Simulation summary

At the G0W0 from r²SCAN level, CoSc(BO3)2 (R-3) shows a calculated spin-orbit-corrected G0W0 minimum direct gap of 3.54 eV and a lowest direct bandgap relative to the fundamental bandgap (one-shot GW with spin-orbit interaction) of 0.12 eV.
According to r2SCAN meta-GGA, Mo4O7F (P1) has a mean atomic volume of 11.2 Å³/atom.
According to r2SCAN meta-GGA, MoOsRe2(001) (Pmm2) has a surface energy γ of 2.95 J/m^2.
At the Boltzmann equation in r²SCAN level, AsB2P (I-42d) shows a coherence fraction κ_C/(κ_P + κ_C) at 300 K from r2SCAN BTE calculations of 0.09 %, a κ_L anisotropy (max/min) at 300 K from the r²SCAN phonon BTE of 1.00, a lowest principal lattice thermal conductivity at 300 K from the phonon Boltzmann equation with r2SCAN force constants of 262.92 W/mK, a mean relative phonon linewidth at 300 K (BTE, r2SCAN) of 0.12 % and a Tr(κ_L)/3 (r2SCAN, T = 300 K) of 263.0 W/mK.
At the r2SCAN meta-GGA level, O7Ti2Tl2 (Pnma) shows a ρ_calc of 7.83 g cm⁻³, a formation energy with respect to competing phases of 59 meV per atom and a cohesion energy of 5.16 eV/atom.
According to derived from AMSET without the carriers' screening of phonons (r²SCAN's bands fitted to HSE06's, with spin-orbit coupling), and from the phonons' Boltzmann equation (r²SCAN+rVV10), AgAlHg2Te4 (I-42m) (temperature: 600, bands: hse06, carriers: holes, doping: 19) has a peak p-type ZT at 600 K with the lattice thermal conductivity scaled from 300 K of 1.19.
According to r²SCAN, with independent particles, H4LaNi (Cmcm) has an imaginary part of the film's refractive index at 248 nm of 0.99 and a n_film(248 nm) of 2.23.
According to DD-RSH-CAM with spin-orbit coupling, RbNbO3 (R3m) has a calculated minimum direct energy gap less the fundamental gap with the dielectric-dependent range-separated hybrid DD-RSH-CAM of 0.83 eV.
According to r2SCAN meta-GGA, Mg2Ni9Ga8 (P6/mmm) has a r2SCAN plasma frequency of 4.58 eV, a line resistivity at 8 nm linewidth and 300 K (square cross-section, r2SCAN) of 11.7 uOhm cm, a r2SCAN electron-phonon resistivity at 77 K in the Ziman approximation of 1.29 uOhm cm, a τ_Drude (300 K, r2SCAN) of 26.4 fs, a temperature coefficient of the phonon-limited resistivity at 300 K in r2SCAN of 0.366 % per K and a resistivity anisotropy ρ_max/ρ_min of 6.19.
According to r²SCAN+rVV10, Mg3Se4 (P-42_1m) has a mean atomic volume of 24.6 Å³/atom.
At the r²SCAN+rVV10 level, BiPb3Te2 (P-3m1) shows a mean atomic volume of 33.8 Å³/atom.
At the r2SCAN meta-GGA level, Re2B (C2/m) shows a shear modulus of 216 GPa and a Young's modulus of elasticity of 546 GPa.
At the r2SCAN meta-GGA level, InO2Tl (Ima2) shows a formation energy of -1.29 eV/atom.
At the DFT (PBEsol) level, Ti4TaS5 (P-6m2) shows a mean atomic volume of 14.4 Å³/atom.
At the r²SCAN+D4 level, C3Cl2Hf2Zr2 (P-3m1) shows a ρ_calc of 7.60 g cm⁻³, a formation energy with respect to competing phases of 27 meV per atom and an electronic DOS g(E_F) of 0.47 per eV per atom.
According to r²SCAN+rVV10, GaSbS (Pnma) has a bulk modulus B of 37 GPa.
At the r²SCAN+rVV10 level, BaO7Te2Ti (Ama2) shows a total magnetic moment per atom of 0.00 μB per atom.
According to r²SCAN+rVV10, Ta2Fe4ZnSi (P4/mmm) has a formation energy of -0.16 eV/atom.
According to r2SCAN meta-GGA, Ba2GdO6Sb double perovskite has a formation energy of -2.90 eV/atom.
According to a calculation of effective masses (r²SCAN on HSE06's structure, without spin-orbit coupling), HfTa7SbTeO25 (Amm2) has a m*_DOS,e of 0.62 m₀, a density of states effective mass of holes m_dh of 1.08 m₀, a direction-averaged hole mass of 1.30 m₀, a minimum interband spacing to the next-higher band over near-edge electron states of 2.05 eV, a minimum directional electron effective mass of 0.37 m₀ and a magnitude of the exchange splitting of the conduction band edge of 0.00 eV.
At the r²SCAN+U level, CuBe2CoO4 (I-4) (remark: without scattering by spins) shows a lattice thermal conductivity along the a axis at 300 K from the Boltzmann transport equation with r2SCAN+U of 12.67 W/mK, a b-axis κ_L at 300 K from the phonon BTE with r2SCAN+U of 12.67 W/mK, a lattice thermal conductivity along the c axis at 300 K (BTE, r2SCAN+U) of 11.60 W/mK, a r2SCAN+U Boltzmann-transport lattice thermal conductivity κ_l along the highest-κ direction at 300 K of 12.67 W/mK and an average lattice thermal conductivity of the isotopically pure crystal at 300 K (BTE, r2SCAN+U) of 12.39 W/mK.
According to r2SCAN meta-GGA, PdThZr2 (Cmcm) has an electron group velocity at the Fermi surface of 3.06 10⁵ m/s.
When GaO(OH) (Pnma) is measured, the formation enthalpy is -705.1 kJ/mol (powder, from solubility measurements and heat-capacity entropy). At the PBE0 level, alpha-gallium oxyhydroxide shows a formation energy of -1.64 eV/atom.
According to r²SCAN, with independent particles, K14S30Sc5TlY10 (C2) (gap: own, wavelength: 193, period: 100, width: 30, height: 150) has a n_film(193 nm) of 2.15 and an imaginary part of the film's refractive index at 193 nm of 1.34.
At the ensemble Monte Carlo (on r²SCAN's valleys corrected by HSE06) level, chalcopyrite copper gallium sulfide (bands: hse06, direction: fastest, kelvin: 300, field: 100, length: 50) shows a peak electron drift velocity of 1.75 10⁷ cm/s, a field E at which electron v_d reaches 90% of v_max of 27 kV/cm, an electric field at peak electron drift velocity of 39 kV/cm, an electron velocity roll-off from the peak field E_p to 2E_p of 30 %, a drift velocity of electrons in an electric field of 100 kV/cm of 0.99 10⁷ cm/s and an average electron energy at 100 kV/cm of 0.636 eV.
According to r²SCAN+rVV10, Sb6Te2Se (P-3m1) (remark: metallic, and in good metals electrons carry most of the heat) has a Debye-averaged speed of sound of 1.71 km/s, a maximum speed of sound in any direction of 3.46 km/s, a speed of the slowest acoustic mode in its slowest direction of 1.24 km/s, a characteristic acoustic impedance of the polycrystalline material of 16.6 MRayl and an amorphous limit of the lattice thermal conductivity at 300 K from the Cahill model of 0.32 W/mK.
At the r2SCAN meta-GGA level, HgZnAsBr (Pna21) shows a shear modulus of 9 GPa and a Young's modulus of elasticity of 22 GPa.
According to r²SCAN+rVV10, As5Ge5P16 (P-1) has a total magnetic moment per atom of 0.00 μB per atom.
At the r2SCAN meta-GGA level, Li3MgSi4 (C2) shows a calculated E_g of 0.00 eV.
According to r2SCAN meta-GGA, LaO6SbSi (P-6c2) (temperature: 300) has a c-axis phonon thermal conductivity κ_ph at T = 300 K (Boltzmann transport equation, r²SCAN meta-GGA) of 12.19 W/mK.
According to a learned potential, on a structure that the potential relaxed and DFT didn't, CuBP4 (P41) has a MLIP-relaxed volume (no DFT relaxation) of 15.36 Å³/atom, an energy of formation ΔE_f from a machine-learned interatomic potential at the geometry optimized with that potential rather than DFT of -0.122 eV/atom and a MLP-predicted formation energy with respect to competing phases for a structure relaxed by the MLP only, without DFT of 135 meV per atom.
According to r2SCAN meta-GGA, AlCsSe2 (C2/c) has a calculated E_g of 3.41 eV.